{"compound": "CuGeBi", "space_group": "P3m1, #156", "method": "PBEsol", "remark": "doubtful", "lattice constant c [angstrom]": 4.419}
{"compound": "Ca2NI", "space_group": "P63/mmc, #194", "system": "under biaxial strain of +2% in the (10-10) plane", "method": "r2SCAN", "lattice constant c [angstrom]": 14.80, "density ρ [g/cc]": 3.916, "mean nearest-neighbor separation [angstrom]": 2.687, "d_min(Ca–first shell) [angstrom]": 2.474, "longest Ca–X distance (X = first-shell neighbor) [angstrom]": 2.536, "ε_⊥ (normal to the (10-10) plane) [%]": -0.961}
{"compound": "HgCdC4N4S4", "space_group": "I-4, #82", "system": "+3% strain applied along the [100] axis", "method": "r2SCAN", "remark": "doubtful: two programs disagree under PBEsol", "lattice constant c [angstrom]": 4.175, "average Poisson strain [%]": -1.133, "observed": "unstrained HgCdC4N4S4 (I-4): c = 4.218 Å (X-ray diffraction)"}
{"compound": "V2MoO8", "space_group": "Cmm2, #35", "system": "-2.25% strain applied along the [010] axis", "method": "r2SCAN", "remark": "doubtful: two programs disagree under PBEsol", "lattice constant c [angstrom]": 4.234, "observed": "V2MoO8 (Cmm2): a = 3.62, b = 19.4, c = 4.13 Å (diffraction, on the paper's own axes)"}